DFT results

1T-SnSe2 (P-3m1), +1% uniaxial strain along [11-20] | PBE+D3(BJ) | lattice parameter a: 3.844 angstrom | unit cell dimension c: 5.989 angstrom | crystal density: 5.957 g cm⁻³ | average distance from each atom to its closest neighbor: 2.727 angstrom | distance from selenium to the closest atom in its first coordination shell: 2.727 angstrom | first-shell Se bond distance (max.): 2.739 angstrom; vs experiment: unstrained SnSe2 (P-3m1): a = 3.811, c = 6.141 Å (diffraction); unstrained SnSe2 (trigonal, P-3m1): density = 6.01 g/cm³
monoclinic Sn2In2Cu (C2/c, No. 15), -3% uniaxial strain along [010] | PBEsol | lattice parameter a: 6.319 angstrom | b-axis lattice constant: 11.44 angstrom | unit cell dimension c: 6.257 angstrom | crystal density: 7.797 g cm⁻³ | average distance from each atom to its closest neighbor: 2.710 angstrom | distance from tin to the closest atom in its first coordination shell: 2.687 angstrom
orthorhombic TiZrSrBaO6 (Pmm2, No. 25), -1.5% uniaxial strain along [001] | PBE | lattice parameter a: 5.773 angstrom | b-axis lattice constant: 5.780 angstrom | unit cell dimension c: 4.146 angstrom | crystal density: 5.521 g cm⁻³ | average distance from each atom to its closest neighbor: 2.130 angstrom | distance from barium to the closest atom in its first coordination shell: 2.862 angstrom
γ-Ge3N4 (Fd-3m) | PBEsol | lattice parameter a: 8.230 angstrom | crystal density: 6.528 g cm⁻³ | average distance from each atom to its closest neighbor: 1.924 angstrom; vs experiment: a = 8.213 Å (γ, spinel), density = 6.57 g/cm³ (γ, spinel)